DFT results

Task: estimate the r2SCAN result for tetragonal Al4Ir5W (P4/mmm).
Answer: density of states N(E) averaged over approximately EF ± 0.2 eV 0.258 states/eV per atom

Q: What does SevenNet-0 (machine-learned potential) give for RbRhO2 (R-3m)?
A: The compression modulus is 96 GPa.

Task: estimate the PBEsol+D3(BJ) result for cubic MgBa2H6 (Fm-3m).
Answer: average volume per atom 13.4 A^3/atom

Task: estimate the HSE06+BSE result for monoclinic ordered Zn0.5Cd0.5O2 (P2_1/c).
Answer: binding energy of the lowest zero-momentum exciton 0.815 eV, lowest bright exciton energy 3.201 eV and BSE refractive index at 589 nm 1.992

Q: What does r2SCAN+D3(BJ)-ATM give for orthorhombic indium orthotantalate (Cmmm)?
A: The average volume per atom is 12.3 A^3/atom.
Experimentally, InTaO4 (P2/c) has a volume of 11.98 Å³/atom (diffraction).

Q: What does PET-MAD-S 1.6 (machine-learned potential) give for orthorhombic Pb3Ge5 (Pmm2)?
A: The formation energy is 0.18 eV atom⁻¹.

Q: What does rVV10 give for orthorhombic Co2MoNb2Ta (Fmm2)?
A: The average volume per atom is 15.6 A^3/atom.

Q: What does r2SCAN give for NiBi2 (C2/m) (at 1.5 GPa)?
A: The minimum optical phonon frequency ω_min at the Γ point (imaginary modes negative) is 54.68 cm⁻¹.

Q: What does HSE03+SOC give for trigonal La3SbBi2 (P-3m1)?
A: The average volume per atom is 35.8 A^3/atom.

Q: What does HSE06 give for monoclinic InLaSe3 (P2_1/m) (on the lattice of YInSe3)?
A: The calculated band gap is 2.36 eV.

Q: What does HISS give for CrCu3TeSe3 (R3m)?
A: The magnetic moment is 0.13 Bohr magnetons per atom.

Q: What does TM give for cubic InCo7 (Fm-3m)?
A: The density of states N(E) averaged over approximately EF ± 0.2 eV is 0.868 states/eV per atom, the spin polarization P close to the Fermi level is -55.46 % and the largest atomic spin magnetic moment is 1.697 μ_B.

Task: estimate the r2SCAN+D3(BJ) result for cubic AlLiGe (F-43m).
Answer: average volume per atom 17.5 A^3/atom
Measurements on it find a volume of 17.81 Å³/atom (293 K, diffraction).

Q: What does HSE06 give for orthorhombic PbLu (Cmcm) (on the lattice of ScPb) (remark: without LO-TO splitting)?
A: The highest-frequency Γ mode without LO–TO splitting is 149 cm⁻¹.

Q: What does r2SCAN give for Si3P4 (Fd-3m)?
A: The average volume per atom is 17.1 A^3/atom.

Q: What does r2SCAN give for cubic Mo3V (Fm-3m)?
A: The theoretical density is 9.346 g cm⁻³, the average distance from each atom to its closest neighbor is 2.694 angstrom, the cell parameter a is 6.221 angstrom, the avg. distance from Mo to its 8 NNs is 2.694 angstrom and the avg. distance from V to its 8 NNs is 2.694 angstrom.

Task: estimate the PBEsol+SOC result for hexagonal IrKTe2 (P6_3/mmc) (remark: doubtful: it includes the strain energy of another functional's geometry).
Answer: formation energy -0.48 eV atom⁻¹

Q: What does LDA give for monoclinic AuAg2RbS2 (C2/m) (-0.8% biaxial strain in the (010) plane)?
A: The calculated band gap is 1.49 eV.

Q: What does HISS give for NaZnCl3 (R-3) (on the lattice of NaMnCl3) (remark: without LO-TO splitting)?
A: The highest-frequency Γ mode without LO–TO splitting is 250 cm⁻¹.

Q: What does HSE12s give for CoCuTi2 (Imm2) (on the lattice of CoCuAl2) (remark: doubtful: it relaxed to a cell whose proportions differ from the given one's by over 8%)?
A: The calculated band gap is 0.00 eV.

Q: What does HSE06 give for tetragonal AlTaHf2 (P4/mmm)?
A: The calculated band gap is 0.00 eV.

Task: estimate the r2SCAN result for orthorhombic ScSbO4 (Cmmm) (-1% biaxial strain in the (010) plane).
Answer: maximum distance from O to its first-shell neighbors 2.163 angstrom and strain perpendicular to the (010) plane 0.378 %

Q: What does HSE06 give for TiCoBi (F-43m)?
A: The minimum optical phonon frequency ω_min at the Γ point (imaginary modes negative) is 211.8 cm⁻¹.

Task: estimate the SevenNet-0 (machine-learned potential) result for rhombohedral VTa3Nb2 (R-3m).
Answer: formation energy 0.20 eV atom⁻¹